Computed values

HT-TiPtGe (Pnma) by r2SCAN → heat of formation -0.86 eV per atom
Cd6S2Te3Se (P1) by HISS → conduction-band effective mass 0.13 m₀
Be4SO3 (Cm) by PBEsol → avg. distance from O to its 4 NNs 1.723 Å, avg. distance from S to its 4 NNs 1.959 Å
Ti3Ir2NiAl3 (P-62m), +3% biaxial strain in the (0001) plane by LDA → computed band gap 0.00 eV
Sr3STe2 (I4/mmm) by PBEsol+D3 → computed Eg^dir 1.883 eV
BaAs2 (P2_1/m) by PBEsol → DOS within ~0.2 eV of EF 0.197 states/eV per atom
Li2KF3 (Immm), ε_biax = -0.8% in the (010) plane by PET-MAD-S 1.6 (machine-learned potential) → average volume per atom 11.3 Å^3/atom
Zn3Cd2Te5 (R3m) by PBEsol → incompressibility 46 GPa
Pb5CdSe6 (C2/m) by PET-OMAD-S (machine-learned potential) → incompressibility 50 GPa
AlMo (Pmma) by HSE06 (remark: without LO-TO splitting) → highest phonon wavenumber at q = 0 (without LO–TO splitting) 372 1/cm
Ti2NbMoN2 (P4mm) by HSE06 → DOS within ~0.4 eV of EF 0.360 states/eV per atom, maximum zone-centre vibrational frequency of the computational cell 695.3 1/cm
AlB2As3 (P3m1) by rSCAN → computed band gap 0.61 eV
SnGe3Si6 (Imm2), ε_biax = -3% in the (100) plane by r2SCAN → lattice parameter a 4.040 Å, unit-cell parameter b 3.847 Å, unit cell dimension c 27.29 Å, volumetric mass density 3.955 g cm⁻³, avg. NN distance rNN 2.371 Å, shortest Ge–X distance (X in the first shell) 2.357 Å
dimolybdenum nitride (P6_3/mmc) by PBEsol → room-temperature resistivity 28.8 uOhm cm
SiGe7 (P-4m2) by rMS-RPBEl → average volume per atom 22.7 Å^3/atom
sodium nickelate (P2_1/c) by WC → average volume per atom 9.8 Å^3/atom; vs experimental value: NaNiO2 (C2/m): volume 9.98 Å³/atom (diffraction)
Al2In2NP3 (Amm2), ε_biax = -1.5% in the (001) plane by r2SCAN → average volume per atom 19.8 Å^3/atom
YTi2Fe3 (P4/mmm) by mBEEF → average volume per atom 14.3 Å^3/atom
AgSr2 (Pnnm), under 4 GPa by r2SCAN → average volume per atom 37.0 Å^3/atom
rock salt lead(II) selenide (Fm-3m), +4.5% [110]/[001] shear strain by GFN1-xTB (tight binding) → E(ε) − E(0) 2.695 meV atom⁻¹, shear stress τ 0.734 GPa
LiTaIrAl (F-43m), at 8 GPa by r2SCAN → lattice parameter a 6.050 Å, volumetric mass density 12.21 g cm⁻³, avg. NN distance rNN 2.620 Å, shortest Li–X distance (X in the first shell) 2.620 Å, maximum first-shell Li–neighbour separation r_max 2.620 Å, ΔV/V -3.783 %
Hf3C2N (P-3m1) by HSE12s+SOC → DOS within ~0.2 eV of EF 0.127 states/eV per atom
Zn3Ge (Pm-3m) by HSE06 → computed band gap 0.00 eV
W4TaHf (Cmmm) by PET-OMAD-S (machine-learned potential) → heat of formation -0.04 eV per atom